Experimentally, ZnO (hexagonal (6mm), P63mc) has a density of 5.68 g/cm³ (single crystal).
Task: estimate the r2SCAN result for ZnO (space group P3m1).
Answer: unit-cell parameter a 3.231 angstrom, cell parameter along the c axis 13.14 angstrom, theoretical density 5.688 g/cc and average nearest-neighbor distance ⟨dNN⟩ 1.975 angstrom

Measurements on SmSF (P4/nmm) find a volume of 17.29 Å³/atom (diffraction).
Q: What does SevenNet-0 (machine-learned potential) give for SmSF (space group R-3m)?
A: The atomic volume is 20.6 Å^3/atom.

Task: estimate the vdW-DF2 result for Al4In2As3Sb3 (space group P3m1).
Answer: elastic stiffness coefficient c44 22.53 GPa, Poisson's ratio (Voigt–Reuss–Hill average) 0.247, HV (empirical estimate) 3.732 GPa, longitudinal wave velocity of the polycrystalline aggregate 4.213 km/s, transverse acoustic velocity vT in polycrystalline form 2.441 km/s and Debye temperature from elastic wave velocities 256.9 K

Task: estimate the PBEsol+DMFT result for Ru2BaSb2 (space group I4/mmm).
Answer: computed bandgap energy 0.00 eV

Q: What does PBEsol give for Al6Fe5Mn (space group P4/mmm) ([110], [001] shear strain component = +1.12%)?
A: The magnetic moment per atom is 0.45 Bohr magnetons per atom.

Task: estimate the r2SCAN result for Ni5Co2Fe5 (space group C2/m) ([010], [001] shear strain component = +1.12%).
Answer: magnetic moment per atom 1.79 Bohr magnetons per atom

Task: estimate the r2SCAN+SOC result for YC (space group F-43m).
Answer: ΔEf 0.33 eV/atom

Q: What does PBEsol+SOC give for Ni4Pd3Mn (space group I4/mmm)?
A: The magnetic moment per atom is 0.85 Bohr magnetons per atom.

Q: What does HSE06 give for PtPd2CoTe6 (space group R-3) (at 2 GPa)?
A: The computed bandgap energy is 0.00 eV.

Q: What does PBEsol give for Al2Co3 (space group P4/mmm) ((001) in-plane biaxial strain of +1.5%)?
A: The electronic density of states near the Fermi level (within about 0.2 eV) is 0.746 states/eV per atom, the spin polarisation of the electronic states near the Fermi level is -38.10 %, the maximum atom-resolved spin moment is 1.776 μ_B, the magnetocrystalline anisotropy per atom (positive favours an easy axis over an easy plane) is -0.008 meV/atom, the magnetocrystalline anisotropy energy density (positive for an easy axis) is -0.120 MJ/m³ and the M_orb for the most magnetic atomic species is 0.029 μ_B.

Q: What does PBEsol give for Sn2GaNiO6 (space group R3)?
A: The ΔEf is -1.47 eV/atom.

Q: What does HSE06+D3 give for Sb2OS2 (space group C2/m)?
A: The computed minimum direct band gap is 1.925 eV and the hole effective mass mh* harmonically averaged over directions is 1.284 m0.

Q: What does PET-OMAD-S (machine-learned potential) give for LiF2H (space group R-3m) (+4.5% biaxial strain in the (11-20) plane, other dimensions held)?
A: The E_strained − E_unstrained is 15.51 meV/atom and the average in-plane stress (tensile positive) is 5.879 GPa.

Task: estimate the r2SCAN result for chalcopyrite MgGeAs2 (at 1 GPa).
Answer: electron effective mass 0.11 m0

Task: estimate the BLYP result for In2Cu2NiAuTa2 (space group P-4m2).
Answer: electronic density of states near the Fermi level (within about 0.2 eV) 0.556 states/eV per atom

Task: estimate the LDA result for Mn2Ga3 (space group P-3m1).
Answer: ΔEf -0.07 eV/atom

Task: estimate the vdW-DF-cx result for Ruddlesden-Popper TiSr2O4 (space group I4/mmm) ((001) plane strained biaxially by +1.5%, remaining dimensions unchanged).
Answer: hole effective mass mh* harmonically averaged over directions 1.484 m0, E_strained − E_unstrained 5.891 meV/atom and average in-plane stress (tensile positive) 4.537 GPa

Task: estimate the PBEsol result for HfTaZr2Ge2 (space group P4mm).
Answer: electronic density of states near the Fermi level (within about 0.2 eV) 0.642 states/eV per atom, Voigt–Reuss–Hill shear modulus 53.59 GPa, polycrystalline Young's modulus (Hill) 143.0 GPa, elastic stiffness coefficient c11 184.9 GPa, elastic stiffness coefficient c12 145.4 GPa and elastic stiffness coefficient c13 81.99 GPa

Q: What does r2SCAN+D3(BJ) give for PbH3F2NOS (space group P-1) (at 0.5 GPa)?
A: The electron effective mass is 0.75 m0.

Q: What does r2SCAN+rVV10 give for TiHf3O8 (space group Pmmm) (at 1.5 GPa)?
A: The computed minimum direct band gap is 2.084 eV.

Q: What does PBEsol give for K2SI3Br3 (space group Fmm2) ((001) plane strained biaxially by +2.4%, remaining dimensions unchanged)?
A: The E_strained − E_unstrained is 3.239 meV/atom and the average in-plane stress (tensile positive) is 0.638 GPa.

Task: estimate the rSCAN result for HfTi3C4 (space group Cmmm).
Answer: electronic density of states near the Fermi level (within about 0.2 eV) 0.131 states/eV per atom

Task: estimate the SevenNet-0 (machine-learned potential) result for La2AsN (space group P4/mmm) (+1.2% [110] uniaxial strain).
Answer: atomic volume 24.6 Å^3/atom

Q: What does r2SCAN give for SnSr2O4 (space group P42/ncm) ((001) in-plane biaxial strain of +3.6%)?
A: The atomic volume is 15.6 Å^3/atom.